First-principles data

Within PBE0-1/3, Ga₆PSb₅ in C2 is found to have a calculated band gap Eg of 2.08 eV.
A (11-20) slab of RhKTe₂ in R3m (4.1-Å-thick slab) was studied in HSE06, where its calculated band gap Eg equals 0.00 eV.
A (010) slab of BiSeI in Pnma (8.5-Å-thick slab) was studied in LDA, where its calculated band gap Eg equals 1.75 eV. In experiments on bulk BiSeI (Pnma), the band gap is 1.31 eV (single crystal, optical measurement).
Within HSEsol, an isolated sheet of Ni₅SiSe₂ in I4/mmm (thickness 1 layer) is found to have a calculated band gap Eg of 0.00 eV.
Within PBEsol, a (010) slab of ordered AlAs₀.₅Sb₀.₅ in R-3m (7.6-Å-thick slab) is found to have a calculated band gap Eg of 0.00 eV.
A (110) slab of Au₄RhY₅ in P4/mmm (5.0-Å-thick slab) was studied in HISS, where its calculated band gap Eg equals 0.00 eV.
Al₂Si₂O₇ in C2/m was studied in WC, where its calculated band gap Eg equals 5.43 eV.
Rh₃Co₂RuMoTa in Pm was studied in HISS+SOC, where its calculated band gap Eg equals 0.00 eV.
MoW₂ZrSe₃S₅ in Pm was studied in HSE06+D3(BJ), where its calculated band gap Eg equals 0.00 eV.
Within HSE06, Zn2SeTe in R3m is found to have a calculated band gap Eg of 1.48 eV. Measurements on ZnSe0.5Te0.5 (alloy, F-43m) find a band gap of 2.3 eV.
Within HSE06, a (001) slab of Co₇Nb₂ in C2/m (11.7-Å-thick slab) is found to have a calculated band gap Eg of 0.00 eV.
A (010) slab of GaIn₃NAs₃ in Cm (6.0-Å-thick slab) was studied in HSE12s, where its calculated band gap Eg equals 1.17 eV.
The (010) surface of YWN3 in Pmc21 (5.9 Å film) was studied in PBEsol, where its calculated band gap Eg equals 1.39 eV.
In₃AlSc₂N₆ in P31m was studied in WC, where its calculated band gap Eg equals 1.37 eV.
Within HSE06, Pt₃Ir in P4/nmm is found to have a calculated band gap Eg of 0.00 eV.
Within r²SCAN, V₉Te₇Se in P1 is found to have a calculated band gap Eg of 0.00 eV.
Within PBEsol, Zn₃BeS₄ in Fmm2 (remark: doubtful: it relaxed to a cell whose proportions differ from the given one's by over 8%) is found to have a calculated band gap Eg of 2.75 eV.
The (100) surface of CoMnS3 in P21/m (17.0 Å film) was studied in r²SCAN, where its calculated band gap Eg equals 0.00 eV.
Within HSE06, a (010) slab of V₂Ti₂C₃ in C2/m (4.5-Å-thick slab) is found to have a calculated band gap Eg of 0.00 eV.
Within HSE06, a (11-20) slab of VTaNa₂Se₄ in P-6m2 (6.9-Å-thick slab) is found to have a calculated band gap Eg of 0.00 eV.
A slab cut parallel to the (110) plane of AlRh₂Nb (~8 Å thick, outermost Al replaced by Ga) was studied in HSE06, where its calculated band gap Eg equals 0.00 eV.
PtPdMg₄H₈ in Cmmm was studied in HSE06, where its calculated band gap Eg equals 0.00 eV.
Within HSE06, a (110) slab of Mo₄Ta₅Hf in P4/mmm (9.1-Å-thick slab) is found to have a calculated band gap Eg of 0.00 eV.
Within HSE06, an isolated sheet of SnGe₅S₄Se₈ is found to have a calculated band gap Eg of 0.79 eV.
Within HSE06, a slab cut parallel to the (100) plane of CuWTi (≈8-Å-thick layer with the outermost Cu substituted by Pt, indices in the ordered crystal's lattice basis) is found to have a calculated band gap Eg of 0.00 eV.
The (010) surface of Li5NBr2 in Immm (14.9 Å film) was studied in HSE06, where its calculated band gap Eg equals 2.07 eV.
A slab cut parallel to the (001) plane of NiCo₂ (~10 Å slab cut parallel to {100} of the cubic parent structure, with Fe occupying the outermost Co sites) was studied in HSEsol, where its calculated band gap Eg equals 0.00 eV.
Ti4Ni2P3 in Amm2 was studied in optPBE-vdW, where its calculated band gap Eg equals 0.00 eV.
A (001) slab of In₃Ag₂Au₅ in C2/c (5.2-Å-thick slab) was studied in r²SCAN+SOC, where its calculated band gap Eg equals 0.00 eV.
A (001) slab of NiZrGe in Pnma (7.3-Å-thick slab) was studied in HISS, where its calculated band gap Eg equals 0.00 eV.
A slab cut parallel to the (010) plane of YBa₂S₃ (film thickness ~13 Å, plane indexed on the ordered lattice) was studied in rev-vdW-DF2, where its calculated band gap Eg equals 0.00 eV.
Within HSE06, the (0001) surface of Au2Sn3 in P63/mmc (6.6 Å film) is found to have a calculated band gap Eg of 0.00 eV.